Relaxed structures from a DFT study of Hf on Ce's site in CeO2 (Fm-3m)

They can include metastable forms and reference structures, such as a clean host or a free molecule. Learned potentials proposed many of the starting structures, and made any amorphous part.

A periodic cell (Ce38HfO78, charge +3, atomic moments summing to 0.9 μB), relaxed in r2SCAN with forces of up to 0.12 eV/Å left:
117
Lattice="-8.1565 5.4377 8.1565 -8.1565 -8.1565 5.4377 8.1565 5.4377 8.1565" pbc="T T T"
O -1.424 -1.427 1.304
Ce -2.72 -0.006 2.726
O 1.364 1.367 3.836
O -3.998 -4.003 4.067
O -4.055 -1.327 4.072
O -1.324 -1.33 4.055
O -4.078 1.359 4.075
O -1.372 1.387 4.086
Ce -5.221 -5.223 5.427
Ce -2.652 -2.657 5.445
Ce -5.434 0.004 5.432
Ce 0.009 0.008 5.43
Ce 2.718 2.726 5.412
Ce -2.73 2.707 5.453
O -6.942 -6.946 5.647
O 1.349 1.357 6.691
O -9.299 -6.957 6.779
O -6.748 -4.194 6.808
O -3.997 -3.999 6.807
O -6.794 -1.395 6.795
O -4.072 -1.321 6.798
O -1.337 -1.341 6.787
O -6.804 1.393 6.801
O -4.102 1.395 6.804
O -1.368 1.364 6.792
O -4.141 4.096 6.796
O -1.4 4.097 6.799
O 1.34 4.077 6.794
O 4.042 4.058 6.777
Ce -2.749 0.019 8.145
Ce -0.018 2.74 8.127
Ce 2.718 5.423 8.144
Ce -8.227 -5.378 8.209
Ce -5.435 -2.691 8.182
Ce -8.162 -0.005 8.157
Ce -5.49 2.76 8.154
O -9.522 -4.076 9.51
O -4.082 -4.089 9.509
O -6.817 -4.05 9.529
O -9.513 -1.366 9.51
O -4.085 -1.361 9.519
O -6.794 -1.315 9.516
O -1.372 -1.333 9.52
O -9.527 1.329 9.524
O -4.1 1.378 9.512
O -1.379 1.37 9.516
O 1.315 1.353 9.455
O -6.806 1.451 9.521
O -4.13 4.085 9.522
O -1.397 4.09 9.506
O 1.334 4.076 9.507
O 4.043 4.057 9.511
O -6.956 4.293 9.515
Ce -0.068 0.044 10.811
Ce 2.706 2.745 10.847
Ce -8.156 -2.699 10.89
Ce -2.718 -2.725 10.881
Ce -10.844 -0.009 10.856
Ce -5.423 0.017 10.882
Ce -8.148 2.715 10.892
Ce -2.726 2.707 10.872
Ce -5.379 5.364 10.937
Ce -0.006 5.427 10.874
O -6.774 -1.359 12.237
O -4.021 -1.368 12.233
O -12.237 -1.32 12.223
O -9.512 -1.349 12.243
O -4.045 1.335 12.244
O -1.341 1.293 12.219
O 1.4 1.347 12.199
O -9.471 1.382 12.245
O -6.772 1.355 12.243
O -1.343 4.036 12.235
O -4.063 4.056 12.229
O 1.366 4.064 12.232
O -1.353 6.788 12.237
O 1.358 6.784 12.234
O -1.23 -1.528 12.289
O -6.759 4.065 12.278
O -4.065 6.766 12.256
Ce -10.89 -2.702 13.595
Ce -2.671 -0.058 13.583
Ce -8.145 0.007 13.605
Ce -5.418 2.681 13.623
Ce 0.021 2.701 13.583
Ce -2.701 5.411 13.604
Ce -0.001 8.141 13.598
O -3.995 -1.381 14.948
O -1.346 1.304 14.947
O -1.342 4.035 14.945
O -9.563 -1.354 14.957
O -6.782 -1.37 14.951
O -12.359 -1.312 14.978
O -4.053 1.324 14.951
O -9.476 1.372 14.982
O -6.779 1.353 14.973
O -6.798 4.071 15.029
O -4.074 4.058 14.952
O -1.372 6.75 14.955
O -4.107 6.767 14.957
O -1.424 9.44 15.001
O 1.201 9.633 15.022
Ce -10.858 -0.002 16.341
Ce -5.428 -0.024 16.304
Ce -8.153 2.708 16.335
Ce -2.723 2.715 16.298
Ce -5.449 5.42 16.316
Ce -2.795 8.078 16.304
Hf -0.317 10.552 16.324
O -6.77 1.34 17.691
O -4.079 1.348 17.68
O -9.508 1.36 17.702
O -4.081 4.039 17.656
O -4.115 6.757 17.676
O -6.8 4.072 17.847
Ce -5.392 2.651 18.983
O -6.717 4.158 20.649

A periodic cell (Ce19HfO40, charge +4), relaxed in HSE06 with forces of up to 0.10 eV/Å left:
60
Lattice="-2.7188 5.4377 8.1565 8.1565 5.4377 2.7188 -8.1565 5.4377 -2.7188" pbc="T T T"
O -4.096 4.094 -1.335
O -4.269 6.846 -1.333
Ce -2.646 2.716 -0.019
Ce 0.013 5.452 0.012
Ce -2.782 8.074 0.04
Hf -0.223 10.439 0.016
Ce -5.367 5.321 0.083
O 1.07 1.359 0.605
O -6.812 6.792 1.113
O 1.436 6.832 1.344
O -1.416 9.422 1.316
O -4.057 4.042 1.375
O -1.351 4.028 1.359
O 1.408 4.083 1.372
O -4.063 6.737 1.402
O -4.111 9.485 1.354
O 1.237 9.585 1.351
O -1.31 6.737 1.473
Ce 2.774 5.471 2.716
Ce -5.446 8.161 2.691
Ce -2.74 10.858 2.723
Ce -0.054 2.806 2.773
Ce -2.698 5.437 2.762
Ce 0.039 8.136 2.753
O 7.102 6.66 3.991
O -1.367 9.557 4.02
O -1.416 12.274 4.046
O -1.324 4.089 4.08
O 1.347 4.087 4.101
O 1.45 6.774 4.06
O 4.231 6.778 4.07
O -4.084 6.864 4.105
O 1.378 9.486 4.104
O -9.614 9.587 4.13
O -6.81 9.552 4.092
O -4.078 9.563 4.061
O -4.175 12.257 4.098
O -1.317 6.831 4.327
Ce 0.084 5.383 5.394
Ce 2.751 8.152 5.438
Ce -2.759 8.293 5.353
Ce -0.013 10.93 5.376
Ce -2.748 13.578 5.448
Ce -5.506 10.9 5.457
O -1.3 9.531 6.747
O 1.328 12.287 6.676
O 1.182 6.869 6.787
O -4.084 9.474 6.777
O 1.455 9.618 6.803
O 4.13 9.555 6.821
O -1.401 12.261 6.782
O -3.77 6.678 6.86
O -4.17 12.172 6.853
O -1.66 6.804 7.48
Ce 0.193 8.448 8.144
Ce 2.794 10.935 8.12
Ce -0.014 13.619 8.132
O 1.416 9.595 9.508
O 1.521 12.283 9.458
O 4.049 9.432 9.56

A periodic cell (Ce19HfO40, charge +4), relaxed in HSE06 with forces of up to 0.20 eV/Å left:
60
Lattice="-2.7188 5.4377 8.1565 8.1565 5.4377 2.7188 -8.1565 5.4377 -2.7188" pbc="T T T"
O -4.117 4.11 -1.338
O -4.172 6.852 -1.308
Ce -2.745 2.759 -0.021
Ce -0.002 5.442 0.008
Ce -2.764 8.079 0.05
Hf -0.199 10.457 0.007
Ce -5.378 5.348 0.078
O 1.332 1.238 0.561
O -6.812 6.802 1.086
O 1.388 6.804 1.324
O -1.394 9.435 1.319
O -1.369 4.039 1.371
O 1.393 4.039 1.372
O -4.079 4.076 1.373
O -4.108 9.505 1.359
O 1.241 9.568 1.361
O -1.341 6.748 1.483
O -4.08 6.76 1.452
Ce 2.746 5.476 2.71
Ce -5.446 8.166 2.709
Ce -2.772 10.857 2.702
Ce -0.052 2.839 2.757
Ce -2.711 5.447 2.788
Ce 0.027 8.139 2.753
O 6.976 6.659 3.841
O -1.387 9.555 4.032
O -1.392 12.274 3.954
O -1.319 4.098 4.085
O 1.34 4.09 4.099
O 1.412 6.776 4.052
O 4.152 6.805 4.071
O 1.364 9.501 4.107
O -9.604 9.566 4.124
O -6.815 9.557 4.089
O -4.084 9.553 4.062
O -4.125 12.247 4.101
O -4.08 6.855 4.204
O -1.331 6.834 4.348
Ce 0.085 5.394 5.409
Ce 2.743 8.157 5.448
Ce -2.75 8.316 5.374
Ce -0.012 10.926 5.364
Ce -2.74 13.577 5.436
Ce -5.482 10.916 5.458
O -1.385 12.243 6.737
O 1.335 12.29 6.661
O 1.296 6.871 6.784
O -4.097 9.484 6.772
O -1.318 9.506 6.752
O 4.12 9.547 6.821
O 1.439 9.623 6.807
O -4.126 12.178 6.86
O -3.926 6.67 7.053
O -1.384 6.728 7.411
Ce 0.207 8.41 8.144
Ce -0.03 13.615 8.124
Ce 2.755 10.926 8.153
O 1.426 12.298 9.447
O 1.417 9.605 9.518
O 4.069 9.434 9.553

A periodic cell (Ce19HfO40, charge +3, net moment 1 μB), relaxed in HSE06 with forces of up to 0.20 eV/Å left:
60
Lattice="-2.7188 5.4377 8.1565 8.1565 5.4377 2.7188 -8.1565 5.4377 -2.7188" pbc="T T T"
O -4.106 4.088 -1.336
O -4.233 6.842 -1.313
Ce -2.66 2.657 -0.014
Ce 0.002 5.431 0.021
Hf -0.306 10.525 0.043
Ce -5.372 5.309 0.089
Ce -2.787 8.065 0.056
O -6.81 6.784 1.1
O -1.43 9.415 1.335
O -4.06 4.037 1.386
O -1.357 4.009 1.37
O 1.397 4.012 1.377
O 4.127 4.161 1.382
O -4.078 6.731 1.418
O 1.386 6.831 1.37
O -4.123 9.476 1.371
O 1.212 9.661 1.381
O -1.342 6.73 1.464
Ce 2.744 5.459 2.733
Ce -5.454 8.166 2.698
Ce -2.72 10.88 2.732
Ce -0.083 2.764 2.771
Ce -2.707 5.427 2.769
Ce 0.016 8.139 2.77
O -1.38 9.543 4.046
O -1.326 4.079 4.093
O 1.333 4.08 4.11
O 6.991 6.627 4.091
O 1.413 6.763 4.077
O 4.172 6.77 4.073
O -4.077 6.864 4.103
O -4.106 9.547 4.091
O 1.372 9.474 4.12
O -9.645 9.626 4.146
O -6.845 9.556 4.092
O -4.094 12.255 4.105
O -1.384 12.267 4.108
O -1.33 6.822 4.277
Ce 0.069 5.385 5.403
Ce -2.791 8.258 5.37
Ce -0.015 10.921 5.408
Ce 2.76 8.144 5.463
Ce -5.483 10.9 5.452
Ce -2.743 13.598 5.481
O 1.327 12.299 6.683
O 1.357 6.858 6.802
O -4.08 9.45 6.794
O -1.322 9.576 6.77
O 1.436 9.613 6.812
O 4.127 9.555 6.841
O -1.398 12.29 6.824
O -3.959 6.649 6.857
O -4.156 12.159 6.857
O -1.277 6.91 7.07
Ce -0.043 13.641 8.148
Ce 0.216 8.419 8.154
Ce 2.786 10.955 8.166
O -1.496 6.677 8.335
O 1.418 12.284 9.475
O 4.028 9.423 9.582

A periodic cell (Ce19HfO40, charge +2), relaxed in HSE06 with forces of up to 0.29 eV/Å left:
60
Lattice="-2.7188 5.4377 8.1565 8.1565 5.4377 2.7188 -8.1565 5.4377 -2.7188" pbc="T T T"
O -4.094 4.07 -1.332
O -4.206 6.826 -1.296
Ce -2.665 2.656 -0.001
Ce 0.006 5.44 0.027
Ce -2.771 8.097 0.042
Hf -0.253 10.596 0.034
Ce -5.368 5.323 0.072
O -6.801 6.788 1.1
O -1.398 9.456 1.328
O -1.357 4.027 1.383
O 1.387 4.02 1.399
O -4.059 4.051 1.382
O 4.111 4.13 1.371
O -4.07 6.752 1.431
O -1.345 6.752 1.431
O 1.378 6.827 1.38
O -4.108 9.486 1.369
O 1.229 9.653 1.391
Ce 2.735 5.447 2.733
Ce -5.44 8.171 2.715
Ce -2.703 10.883 2.74
Ce -0.075 2.777 2.775
Ce -2.704 5.447 2.77
Ce 0.015 8.153 2.763
O -1.33 4.09 4.104
O 1.348 4.082 4.126
O 6.968 6.645 4.117
O -4.075 6.847 4.13
O 1.406 6.774 4.094
O 4.166 6.775 4.076
O -4.102 9.543 4.095
O -1.366 9.546 4.063
O 1.381 9.486 4.118
O -6.841 9.55 4.107
O -4.063 12.254 4.101
O -1.366 12.271 4.127
O -1.337 6.826 4.194
O -9.63 9.609 4.159
Ce 0.05 5.416 5.449
Ce -2.765 8.224 5.428
Ce -0.008 10.919 5.42
Ce 2.764 8.149 5.459
Ce -5.457 10.892 5.456
Ce -2.728 13.606 5.486
O 1.336 12.289 6.693
O 1.419 6.837 6.821
O -1.284 6.908 6.823
O -4.075 9.458 6.812
O 4.114 9.549 6.842
O -1.338 9.619 6.791
O 1.411 9.585 6.802
O -4.14 12.184 6.841
O -1.388 12.306 6.838
O -4.002 6.67 6.882
Ce 0.146 8.335 8.123
O -1.49 6.699 8.231
Ce 2.757 10.93 8.174
Ce -0.042 13.641 8.16
O 1.4 12.263 9.481
O 4.057 9.467 9.583

A periodic cell (Ce19HfO40, charge +1, net moment 1 μB), relaxed in HSE06:
60
Lattice="-2.7188 5.4377 8.1565 8.1565 5.4377 2.7188 -8.1565 5.4377 -2.7188" pbc="T T T"
O -4.081 6.793 -1.355
O -4.087 4.056 -1.334
O -6.678 6.954 -1.243
Ce -2.67 2.685 -0.008
Ce -5.399 5.385 0.028
Ce 0.008 5.45 0.014
Ce -2.738 8.139 0.015
O 1.356 6.91 1.348
O -1.361 9.503 1.288
O 1.279 9.725 1.276
O -1.366 4.046 1.381
O -4.067 4.066 1.38
O 1.369 4.168 1.358
O -6.792 6.804 1.367
O -4.07 6.783 1.374
O -1.352 6.777 1.412
O 4.074 6.798 1.365
O -4.086 9.509 1.36
Ce -2.725 5.441 2.742
Ce 2.729 5.455 2.719
Ce -5.442 8.162 2.722
Ce 0.006 8.194 2.705
Ce -2.683 10.846 2.709
Ce -0.033 2.773 2.759
O 7.071 6.703 3.987
O -1.346 9.537 4.035
O 1.379 9.504 4.042
O -1.381 12.263 4.045
O -1.368 4.104 4.096
O 1.343 4.093 4.102
O -4.073 6.798 4.084
O 1.421 6.799 4.065
O 4.207 6.789 4.083
O -9.587 9.509 4.081
O -6.824 9.55 4.099
O -4.073 9.508 4.094
O -4.103 12.218 4.087
O -1.333 6.826 4.193
Ce 2.744 8.147 5.434
Ce -5.437 10.877 5.443
Ce 0.009 10.9 5.42
Ce -2.729 13.582 5.437
Ce -0.011 5.446 5.476
Ce -2.729 8.138 5.47
O -4.079 6.724 6.796
O 1.328 6.832 6.783
O -4.072 9.489 6.813
O -1.345 9.49 6.766
O 1.365 9.547 6.761
O 4.076 9.505 6.817
O -4.085 12.227 6.82
O -1.362 12.217 6.783
O 1.35 12.268 6.797
O -1.448 6.711 7.042
Ce 0.034 8.208 8.107
Ce 2.705 10.898 8.15
Ce -0.022 13.632 8.15
O 1.38 9.515 9.496
O 4.113 9.542 9.554
Hf 5.319 10.734 10.75

A periodic cell (Ce19HfO40), relaxed in HSE06 with forces of up to 0.12 eV/Å left:
60
Lattice="-2.7188 5.4377 8.1565 8.1565 5.4377 2.7188 -8.1565 5.4377 -2.7188" pbc="T T T"
O -4.097 4.078 -1.361
O -6.848 6.744 -1.417
O -4.099 6.8 -1.361
Hf 0.006 0.006 0.005
Ce -2.7 2.699 0.006
Ce -5.443 5.439 -0.021
Ce 0 5.438 0.001
Ce -2.701 8.178 0.003
O -6.793 6.798 1.332
O -1.304 9.568 1.309
O 1.314 9.56 1.31
O -4.073 4.076 1.373
O -1.353 4.072 1.369
O 1.367 4.065 1.354
O -4.072 6.799 1.376
O -1.352 6.812 1.367
O 1.368 6.806 1.354
O -4.052 9.517 1.363
Ce 0.001 2.699 2.703
Ce -2.723 5.44 2.721
Ce 2.722 5.438 2.724
Ce -5.436 8.158 2.721
Ce 0.007 8.177 2.702
Ce -2.695 10.876 2.712
O 6.849 6.755 4.035
O -1.36 4.077 4.102
O 1.374 4.077 4.074
O -4.08 6.797 4.107
O -1.361 6.798 4.1
O 1.375 6.801 4.073
O 4.104 6.795 4.081
O -6.822 9.518 4.076
O -4.091 9.516 4.084
O -1.355 9.514 4.056
O 1.364 9.52 4.055
O -9.57 9.569 4.131
O -4.091 12.239 4.084
O -1.356 12.236 4.06
Ce -0.021 5.44 5.445
Ce 2.72 8.157 5.439
Ce -5.438 10.877 5.433
Ce 0.005 10.876 5.437
Ce -2.721 8.138 5.455
Ce -2.725 13.616 5.455
O -1.411 6.754 6.844
O 1.335 6.795 6.795
O -4.084 9.502 6.803
O -1.364 9.508 6.791
O 1.355 9.514 6.784
O 4.077 9.52 6.82
O -4.085 12.243 6.805
O -1.365 12.249 6.791
O 1.354 12.238 6.782
O -4.027 6.745 6.854
Ce -0.015 8.138 8.152
Ce 2.728 10.874 8.18
Ce -0.015 13.614 8.154
O 1.38 9.517 9.52
O 1.383 12.238 9.518
O 4.124 9.557 9.563

A periodic cell (Ce19HfO40, charge +1, net moment 1 μB), relaxed in HSE06 with forces of up to 0.15 eV/Å left:
60
Lattice="-2.7188 5.4377 8.1565 8.1565 5.4377 2.7188 -8.1565 5.4377 -2.7188" pbc="T T T"
O -6.853 6.738 -1.644
O -4.099 4.085 -1.358
O -4.09 6.816 -1.342
Ce -2.696 2.68 0
Ce -5.404 5.395 -0.023
Ce 0.011 5.44 0.008
Ce -2.713 8.155 0.022
Hf -0.106 10.759 0.006
O -6.797 6.795 1.184
O -1.323 9.541 1.302
O 1.29 9.55 1.326
O -4.068 4.072 1.364
O -1.353 4.057 1.366
O 1.379 4.075 1.369
O -4.071 6.782 1.38
O -1.35 6.795 1.433
O 1.368 6.807 1.351
O -4.066 9.508 1.367
Ce -0.037 2.735 2.695
Ce -2.727 5.443 2.747
Ce 2.722 5.446 2.726
Ce -5.433 8.156 2.696
Ce 0.015 8.173 2.73
Ce -2.702 10.881 2.714
O 6.84 6.723 4.044
O -1.364 9.523 4.047
O -1.344 4.076 4.08
O 1.361 4.08 4.093
O -4.08 6.818 4.097
O 1.376 6.793 4.064
O 4.102 6.795 4.074
O -6.82 9.532 4.079
O -4.092 9.522 4.093
O 1.374 9.511 4.067
O -9.583 9.561 4.117
O -4.086 12.242 4.091
O -1.361 12.25 4.071
O -1.356 6.801 4.244
Ce 2.73 8.156 5.435
Ce -5.442 10.89 5.435
Ce 0.002 10.887 5.404
Ce 0.024 5.407 5.454
Ce -2.757 8.181 5.458
Ce -2.719 13.612 5.457
O 1.351 12.255 6.714
O -4.036 6.73 6.839
O 1.348 6.82 6.786
O -4.083 9.499 6.802
O -1.348 9.523 6.772
O 1.379 9.546 6.787
O 4.093 9.529 6.819
O -4.083 12.23 6.83
O -1.363 12.249 6.794
O -1.412 6.753 7.055
Ce 0.074 8.231 8.149
Ce -0.029 13.62 8.145
Ce 2.743 10.903 8.165
O 1.392 9.538 9.516
O 1.376 12.253 9.488
O 4.116 9.544 9.576

A periodic cell (Ce19HfO40, charge +4), relaxed in DD-RSH-CAM with forces of up to 0.14 eV/Å left:
60
Lattice="-2.7188 5.4377 8.1565 8.1565 5.4377 2.7188 -8.1565 5.4377 -2.7188" pbc="T T T"
O -4.093 4.084 -1.331
O -4.262 6.833 -1.334
Ce -2.646 2.715 -0.024
Ce 0.016 5.453 0.018
Ce -2.783 8.072 0.044
Hf -0.23 10.445 0.019
Ce -5.358 5.311 0.102
O 1.053 1.369 0.583
O -6.806 6.797 1.113
O 1.438 6.833 1.341
O -1.423 9.427 1.315
O -4.116 9.487 1.349
O -4.055 4.048 1.378
O -1.354 4.034 1.361
O 1.413 4.077 1.375
O -4.059 6.736 1.408
O 1.231 9.593 1.356
O -1.306 6.745 1.473
Ce 2.779 5.478 2.711
Ce -5.45 8.157 2.688
Ce -2.751 10.859 2.722
Ce -0.063 2.802 2.775
Ce -2.69 5.436 2.769
Ce 0.047 8.141 2.754
O 7.088 6.669 4.001
O -1.365 9.546 4.014
O -1.316 4.072 4.078
O 1.345 4.094 4.1
O 1.453 6.781 4.059
O 4.223 6.785 4.071
O -4.087 6.859 4.096
O 1.38 9.492 4.117
O -9.61 9.594 4.133
O -6.8 9.55 4.091
O -4.075 9.554 4.056
O -4.174 12.252 4.105
O -1.418 12.262 4.056
O -1.317 6.819 4.324
Ce -2.763 8.299 5.337
Ce 0.101 5.38 5.385
Ce 2.759 8.146 5.442
Ce -0.016 10.929 5.378
Ce -5.508 10.898 5.463
Ce -2.75 13.577 5.454
O -1.291 9.526 6.743
O 1.322 12.285 6.678
O 1.182 6.865 6.785
O -4.084 9.484 6.774
O 4.138 9.549 6.82
O 1.463 9.606 6.811
O -1.405 12.261 6.787
O -3.785 6.696 6.85
O -4.168 12.183 6.856
O -1.687 6.816 7.476
Ce 0.206 8.448 8.146
Ce 2.794 10.936 8.112
Ce -0.013 13.621 8.126
O 1.421 9.581 9.509
O 1.514 12.275 9.457
O 4.047 9.442 9.558

A periodic cell (Ce19HfO40, charge +4), relaxed in DD-RSH-CAM:
60
Lattice="-2.7188 5.4377 8.1565 8.1565 5.4377 2.7188 -8.1565 5.4377 -2.7188" pbc="T T T"
O -4.12 4.101 -1.336
O -4.146 6.839 -1.31
Ce -2.747 2.764 -0.027
Ce 0 5.445 0.007
Ce -2.756 8.086 0.046
Hf -0.192 10.463 0.004
Ce -5.373 5.346 0.093
O 1.353 1.248 0.654
O -6.815 6.803 1.09
O 1.385 6.798 1.32
O -1.394 9.45 1.32
O -4.108 9.511 1.348
O 1.395 4.04 1.375
O -4.08 4.09 1.371
O -1.375 4.051 1.364
O 1.243 9.545 1.353
O -4.08 6.767 1.452
O -1.344 6.758 1.475
Ce 2.752 5.478 2.701
Ce 0.031 8.139 2.744
Ce -5.445 8.162 2.711
Ce -2.776 10.859 2.689
Ce -0.057 2.849 2.764
Ce -2.71 5.452 2.791
O 6.963 6.671 3.818
O 1.414 6.777 4.045
O -4.072 9.545 4.043
O -1.388 9.551 4.03
O -1.397 12.27 3.952
O -1.314 4.093 4.074
O 1.339 4.082 4.105
O 4.148 6.815 4.072
O 1.367 9.503 4.107
O -9.599 9.57 4.112
O -6.805 9.556 4.095
O -4.138 12.238 4.1
O -4.084 6.847 4.203
O -1.334 6.825 4.346
Ce 0.103 5.386 5.396
Ce 2.74 8.154 5.449
Ce -2.75 8.329 5.352
Ce -0.013 10.928 5.36
Ce -2.743 13.573 5.432
Ce -5.488 10.919 5.461
O -1.383 12.24 6.735
O 1.338 12.286 6.658
O 1.278 6.875 6.78
O -4.104 9.496 6.763
O -1.313 9.496 6.751
O 4.118 9.541 6.817
O 1.437 9.62 6.811
O -4.111 12.19 6.856
O -3.93 6.678 7.037
O -1.412 6.709 7.513
Ce 2.746 10.92 8.147
Ce -0.03 13.611 8.119
Ce 0.206 8.409 8.151
O 1.42 12.285 9.449
O 1.414 9.588 9.514
O 4.076 9.442 9.556

A periodic cell (Ce19HfO40, charge +3, net moment 1 μB), relaxed in DD-RSH-CAM with forces of up to 0.12 eV/Å left:
60
Lattice="-2.7188 5.4377 8.1565 8.1565 5.4377 2.7188 -8.1565 5.4377 -2.7188" pbc="T T T"
O -4.098 4.081 -1.333
O -4.237 6.841 -1.311
Ce -2.654 2.661 -0.022
Ce 0.004 5.432 0.02
Hf -0.306 10.524 0.041
Ce -5.364 5.302 0.106
Ce -2.789 8.066 0.059
O -6.805 6.793 1.099
O -1.427 9.425 1.331
O -4.066 4.049 1.391
O -1.363 4.021 1.371
O 1.397 4.004 1.383
O 4.13 4.156 1.382
O -4.076 6.737 1.424
O 1.382 6.825 1.374
O -4.123 9.484 1.37
O 1.215 9.66 1.382
O -1.343 6.74 1.457
Ce 2.749 5.465 2.73
Ce -5.456 8.159 2.697
Ce -2.718 10.887 2.727
Ce -0.096 2.772 2.785
Ce -2.706 5.434 2.77
Ce 0.017 8.14 2.768
O -1.389 9.533 4.04
O -1.325 4.07 4.095
O 1.334 4.089 4.116
O 6.994 6.634 4.094
O 1.413 6.77 4.079
O 4.172 6.778 4.07
O -4.08 6.862 4.107
O -6.842 9.543 4.094
O -4.111 9.541 4.088
O 1.367 9.479 4.128
O -9.642 9.626 4.145
O -4.092 12.247 4.103
O -1.385 12.258 4.116
O -1.329 6.814 4.266
Ce 0.085 5.38 5.397
Ce -2.796 8.271 5.353
Ce -0.02 10.916 5.413
Ce 2.761 8.138 5.469
Ce -5.492 10.897 5.458
Ce -2.745 13.591 5.488
O 1.322 12.286 6.686
O 1.362 6.846 6.808
O -4.074 9.454 6.794
O -1.313 9.584 6.768
O 1.441 9.595 6.817
O 4.129 9.55 6.844
O -1.401 12.292 6.828
O -3.972 6.655 6.862
O -4.16 12.163 6.854
O -1.276 6.918 7.044
Ce -0.045 13.637 8.146
Ce 0.218 8.422 8.161
Ce 2.788 10.953 8.168
O -1.497 6.681 8.293
O 1.412 12.279 9.474
O 4.033 9.429 9.584

A periodic cell (Ce19HfO40, charge +2), relaxed in DD-RSH-CAM:
60
Lattice="-2.7188 5.4377 8.1565 8.1565 5.4377 2.7188 -8.1565 5.4377 -2.7188" pbc="T T T"
O -4.079 4.067 -1.327
O -4.218 6.824 -1.29
Ce -2.657 2.657 -0.006
Ce 0.004 5.44 0.027
Ce -2.774 8.1 0.045
Hf -0.243 10.604 0.03
Ce -5.359 5.318 0.093
O -6.797 6.794 1.092
O -1.393 9.461 1.33
O -1.367 4.038 1.385
O 1.385 4.011 1.403
O -4.071 4.062 1.387
O -4.067 6.76 1.442
O -1.349 6.763 1.423
O 1.374 6.821 1.386
O -4.1 9.495 1.368
O 1.249 9.647 1.395
Ce 2.74 5.447 2.736
Ce -5.438 8.175 2.715
Ce -2.702 10.888 2.737
Ce -0.084 2.786 2.793
Ce -2.703 5.454 2.773
Ce 0.012 8.152 2.765
O -1.324 4.08 4.108
O 1.353 4.087 4.133
O 6.971 6.661 4.128
O -4.076 6.846 4.135
O 1.407 6.778 4.098
O 4.166 6.785 4.074
O -6.846 9.541 4.109
O -4.117 9.539 4.093
O -1.38 9.533 4.063
O 1.37 9.489 4.125
O -4.06 12.249 4.096
O -1.365 12.261 4.136
O -1.338 6.813 4.176
O -9.625 9.604 4.15
Ce 0.057 5.415 5.449
Ce -2.769 8.226 5.416
Ce -0.011 10.911 5.423
Ce 2.762 8.144 5.469
Ce -5.465 10.891 5.455
Ce -2.734 13.601 5.488
O 1.335 12.277 6.687
O 1.417 6.826 6.828
O -1.278 6.92 6.786
O -4.064 9.459 6.809
O 4.116 9.546 6.842
O -1.327 9.624 6.793
O 1.414 9.567 6.807
O -4.144 12.186 6.836
O -1.394 12.308 6.845
O -4.016 6.678 6.88
Ce 0.15 8.332 8.126
O -1.484 6.711 8.183
Ce 2.758 10.925 8.174
Ce -0.042 13.642 8.158
O 1.391 9.56 9.525
O 1.394 12.257 9.48
O 4.054 9.469 9.581

A periodic cell (Ce19HfO40, charge +1, net moment 1 μB), relaxed in DD-RSH-CAM with forces of up to 0.16 eV/Å left:
60
Lattice="-2.7188 5.4377 8.1565 8.1565 5.4377 2.7188 -8.1565 5.4377 -2.7188" pbc="T T T"
O -4.093 4.041 -1.328
O -6.651 6.982 -1.215
Ce -2.672 2.68 -0.009
Ce -5.393 5.375 0.034
Ce 0.005 5.456 0.011
Ce -2.739 8.135 0.01
O 1.352 6.924 1.343
O -1.366 9.495 1.296
O 1.278 9.737 1.278
O -1.362 4.031 1.379
O -4.067 4.078 1.384
O 1.371 4.19 1.36
O -6.799 6.794 1.388
O -4.072 6.791 1.368
O -1.354 6.765 1.413
O 4.073 6.778 1.367
O -4.096 9.517 1.35
Ce -2.726 5.435 2.74
Ce 2.728 5.458 2.721
Ce -5.443 8.164 2.72
Ce 0.002 8.197 2.708
Ce -2.688 10.844 2.706
Ce -0.048 2.776 2.767
O 7.059 6.7 3.984
O 1.383 9.496 4.031
O -1.339 9.551 4.038
O -1.387 12.274 4.041
O -1.37 4.11 4.092
O 1.331 4.082 4.107
O -4.071 6.786 4.076
O 1.424 6.79 4.062
O 4.208 6.803 4.092
O -9.578 9.501 4.082
O -4.062 9.502 4.089
O -6.815 9.555 4.105
O -4.11 12.214 4.087
O -1.335 6.834 4.193
Ce 2.741 8.149 5.432
Ce -5.432 10.879 5.445
Ce 0.01 10.896 5.422
Ce -2.73 13.588 5.437
Ce -0.01 5.443 5.476
Ce -2.731 8.145 5.465
O -4.083 6.737 6.787
O 1.321 6.838 6.777
O -4.074 9.502 6.813
O -1.348 9.474 6.772
O 1.36 9.548 6.755
O 4.074 9.496 6.823
O -6.782 12.212 6.797
O -4.077 12.246 6.814
O -1.359 12.206 6.778
O 1.356 12.273 6.808
O -1.448 6.705 7.039
Ce 0.045 8.207 8.094
Ce 2.704 10.891 8.147
Ce -0.018 13.627 8.149
O 1.383 9.497 9.488
O 4.118 9.555 9.559
Hf 5.318 10.737 10.753
